Simulation summary

crystal  symmetry  functional  remark  result  experiment
MnAl2O4 spinel  Fd-3m  HSE06+D3  D3 may have made this false  elastic stiffness constant C33 284 GPa; elastic stiffness constant C44 113 GPa; elastic stiffness constant C66 113 GPa  C44 = 124.9 GPa (single crystal, Brillouin scattering)
B4C  No. 8  LAK  -  longitudinal sound speed 14.6 km/s; transverse sound velocity 9.37 km/s; Debye characteristic temperature 1574 K  B4C (R-3m): transverse speed of sound = 8.84 km/s (ceramic, 298 K, ultrasonic), Debye temperature = 1480 K (polycrystal, from elastic constants, ultrasonic pulse-echo overlap); B4C (rhombohedral, R-3m): longitudinal speed of sound = 13780 m/s (300 K, nominally B4C)
AuSi3Sr  No. 107  PBE+D3  -  formation energy from the elements -0.43 eV/atom  -
In3Lu5  No. 193  r2SCAN  -  atomic volume 26.7 Å³ per atom  -
S3Zr  No. 11  r2SCAN+rVV10  -  formation energy from the elements -1.44 eV/atom  formation enthalpy = -619.8 kJ/mol, or -1.606 eV/atom (powder, assessed value from Chemical Thermodynamics of Zirconium)
ZrSe3  P21/m  HSE06  -  computed band gap 1.33 eV  optical gap = 1.25 eV (ZrSe3 type)
α-Al2O3  -  HSE06  -  computed band gap 8.16 eV  band gap = 8.7 eV (hR10, ceramic, >99% purity)
monoclinic double perovskite NbO6Sr2Y  -  r2SCAN+rVV10  -  atomic volume 14.0 Å³ per atom  volume = 14.05 Å³/atom (293 K, diffraction)
Br2CuO2Sr2  No. 139  LDA  -  atomic volume 18.2 Å³ per atom  volume = 19.50 Å³/atom (diffraction)
alpha-NbO2  I41/a  LAK  -  unit cell dimension a 13.842 Å; cell length c 6.052 Å  a = 13.71, c = 5.985 Å (tetragonal, superstructure cell of rutile type)
layered perovskite Sr2RuO4  I4/mmm  PBE  -  magnetic moment 0.00 μB per atom  -
AuCl4Rb  No. 15  r2SCAN+D4  -  unit cell dimension a 12.385 Å; cell parameter along the b axis 5.829 Å; cell length c 9.930 Å; lattice angle β 101.52 degrees  b = 5.902 Å (crystal structure determination, on the paper's own axes)